{"compound": "Fe3O6S", "space_group": "R3, #146", "system": "P = 15 GPa", "method": "PBEsol", "magnetization M [Bohr magnetons per atom]": 0.41}
{"compound": "Fe5Pt", "space_group": "P-3m1, #164", "method": "r²SCAN", "magnetization M [Bohr magnetons per atom]": 2.38}
{"compound": "Eu7TaSi4", "space_group": "Pmn21", "method": "PBE+U", "magnetization M [Bohr magnetons per atom]": 4.33}
{"compound": "Mn", "space_group": "Im-3m, #229", "system": "P = 3 GPa", "method": "PBE", "magnetization M [Bohr magnetons per atom]": 0.78}
{"compound": "W6Co6B", "space_group": "Fd-3m", "method": "PBE", "magnetization M [Bohr magnetons per atom]": 0.00}
{"compound": "FeIrMn2", "space_group": "Fm-3m, #225", "system": "uniaxial strain ∥ [001]: -0.5%", "method": "PBEsol", "magnetization M [Bohr magnetons per atom]": 1.76}
{"compound": "FeVS2Te2", "system": "sheet", "method": "MS2", "magnetization M [Bohr magnetons per atom]": 0.05}
{"compound": "TiVO4", "space_group": "I-4m2", "method": "revTPSS", "magnetization M [Bohr magnetons per atom]": 0.17}
{"compound": "Ni2PdPt", "space_group": "Pmmm, #47", "method": "rSCAN", "magnetization M [Bohr magnetons per atom]": 0.60}
{"compound": "BCoO4Sc", "space_group": "Pmc2_1, #26", "method": "PBE+U", "magnetization M [Bohr magnetons per atom]": 0.00}
{"compound": "Sr2HfMnO6", "space_group": "P4/mmm", "system": "-2.4% biaxial strain in the (001) plane", "method": "PBEsol", "remark": "not the ground state", "magnetization M [Bohr magnetons per atom]": 0.30}
{"compound": "MoReS2Se2", "space_group": "P3m1, #156", "method": "LDA", "magnetization M [Bohr magnetons per atom]": 0.00}
{"compound": "FeMnNi2", "space_group": "P4/mmm, #123", "method": "r²SCAN", "magnetization M [Bohr magnetons per atom]": 2.02}
{"compound": "NbS8Ti2V", "space_group": "P2/m, #10", "method": "PBE", "magnetization M [Bohr magnetons per atom]": 0.11}
{"compound": "MgCuO2", "space_group": "P-6m2", "method": "PW91", "magnetization M [Bohr magnetons per atom]": 0.00}
{"compound": "Y2CoOsO7", "space_group": "Imma", "method": "PBE+U", "magnetization M [Bohr magnetons per atom]": 0.09}
{"compound": "HfS4V", "system": "2D slab", "method": "PBE", "magnetization M [Bohr magnetons per atom]": 0.17}
{"compound": "CuSnO2", "space_group": "I4mm", "method": "PBE+D3(BJ)", "remark": "doubtful", "magnetization M [Bohr magnetons per atom]": 0.05}
{"compound": "CoGa2Mn", "space_group": "Fm-3m, #225", "measured": "saturation moment per atom = 0.335 μB (5 K, magnetometry)", "method": "rSCAN", "magnetization M [Bohr magnetons per atom]": 1.04}
{"compound": "Co2IrNi", "space_group": "Pmm2, #25", "method": "PBEsol", "magnetization M [Bohr magnetons per atom]": 1.14}
{"compound": "VWS3Se", "space_group": "P3m1", "system": "on the lattice of NbWS3Se", "method": "rev-vdW-DF2", "magnetization M [Bohr magnetons per atom]": 0.12}
{"compound": "Co2Rh", "space_group": "P-6m2, #187", "method": "PBE", "magnetization M [Bohr magnetons per atom]": 1.37}
{"compound": "Fe3Ni2", "space_group": "Fmmm, #69", "system": "+1% isotropic strain within the (001) plane", "measured": "unstrained Fe0.6Ni0.4 (alloy, Fm-3m): saturation moment per atom = 1.78 μB (magnetisation)", "method": "PBEsol", "magnetization M [Bohr magnetons per atom]": 1.67}
{"compound": "Co3Mn2S2", "space_group": "R-3m", "system": "-4.5% biaxial strain in the (0001) plane", "method": "LDA", "magnetization M [Bohr magnetons per atom]": 1.01}
{"compound": "cubic CoF6Zr", "space_group": "Fm-3m, #225", "method": "r²SCAN+rVV10", "magnetization M [Bohr magnetons per atom]": 0.38}
{"compound": "EuPb3", "space_group": "P4/mmm, #123", "system": "+5.4% shear deformation between [110] and [001]", "method": "PBEsol", "magnetization M [Bohr magnetons per atom]": 0.00}
{"compound": "Co6CuRhTa4", "space_group": "Cm, #8", "method": "r²SCAN", "magnetization M [Bohr magnetons per atom]": 0.72}
{"compound": "Co3Fe8O16Zn", "space_group": "P-4m2, #115", "method": "r²SCAN", "magnetization M [Bohr magnetons per atom]": 1.10}
{"compound": "Li4Fe3CoO8", "space_group": "R-3m", "method": "PBEsol", "remark": "doubtful", "magnetization M [Bohr magnetons per atom]": 0.86}
{"compound": "Mn2NaO6Sb", "space_group": "P4mm, #99", "method": "r²SCAN", "magnetization M [Bohr magnetons per atom]": 0.60}
{"compound": "S2Se2VW", "space_group": "P3m1, #156", "system": "constrained to the WMoS2Se2 lattice", "method": "PBE", "magnetization M [Bohr magnetons per atom]": 0.14}
{"compound": "K3Co2Cl7", "space_group": "I4/mmm", "method": "LDA", "magnetization M [Bohr magnetons per atom]": 0.44}